DFT-r2SCAN run on CoFe4Te4 [Pmm2] finished: E_form = -0.1 eV atom⁻¹
DFT-r2SCAN run on PbMo6O12 [R-3] finished: incompressibility = 95 GPa
Ziman's formula (on r2SCAN's electron-phonon coupling, with PBEsol's spin-orbit correction) run on Sc4SnSb3 [Pm-3m], spin-orbit: if heavy finished: (1/ρ)(dρ/dT) of the phonon-limited resistivity at 300 K in r2SCAN with any SOC correction = 0.367 % per K
r2SCAN+rVV10 run on SiP4Se2 (10-1) [P-1] (remark: perhaps lowered by a distortion) finished: surface energy σ = 0.6 J/m2
r2SCAN+U run on CrF3 [Cmcm] finished: calculated direct band gap = 3.34 eV
DFT-r2SCAN run on ScC [Pmmn] finished: incompressibility = 157 GPa
DFT-r2SCAN run on PtB5P7O26 [P2] finished: total magnetic moment per atom = 0.0 μ_B/atom
r2SCANh run on KNbS2 [P63/mmc] finished: volume = 20 Å³/atom; vs experiment: volume = 19.65 Å³/atom (diffraction)
DFT-r2SCAN run on Sc3BiN [Pm-3m] finished: G-modulus = 53 GPa, Young's modulus (Y) = 137 GPa
DFT-r2SCAN run on ZrZnAs2 [P3m1], (01-12) surface finished: surface energy σ = 0.6 J/m2
DFT-r2SCAN run on Y2HfN3 [C2/m] finished: spectral width of the transparent region above the lowest plasmon frequency = 0.77 eV, energy width of the hyperbolic regime = 0.00 eV, C* value in CIELAB colour space = 65, lightness L* = 42, a* (redness/greenness) = 65, CIE b* = -1
DFT-PBEsol run on Zr2TiB6 [P6/mmm] finished: line resistivity at 8 nm linewidth and 300 K (square cross-section) = 28.7 uOhm cm
r2SCAN+U run on NiMo(BO3)2 [R-3] finished: G-modulus = 89 GPa, Young's modulus (Y) = 229 GPa
r2SCAN+rVV10 run on Be2PH [R-3m] finished: volume = 12 Å³/atom
DFT-r2SCAN run on V2Zn [Fmmm], spin-orbit: if heavy finished: α²F-weighted log-average phonon energy from r2SCAN, including any correction for SOC = 23.7 meV, r2SCAN London penetration depth λL in the clean limit, including any SOC correction = 49 nm, intrinsic coherence length ξ0 (r²SCAN, SOC-corrected where applicable) = 202 nm, relative spread of the superconducting gap over the Fermi surface (r2SCAN, with any SOC correction) = 56 %, product λ⟨ω²⟩ of EPC constant and mean square phonon frequency in r2SCAN, with any SOC correction = 345 meV², depairing current density Jd of the defect-free crystal = 21 MA/cm²
DFT-r2SCAN run on Mn3FePd6 [Cm] finished: ρ = 9.73 g cm⁻³, formation energy ΔEcp relative to the most competing phases = 34 meV per atom, cohesive energy Ec = 4.27 eV atom⁻¹, DOS at the Fermi level = 0.38 per eV per atom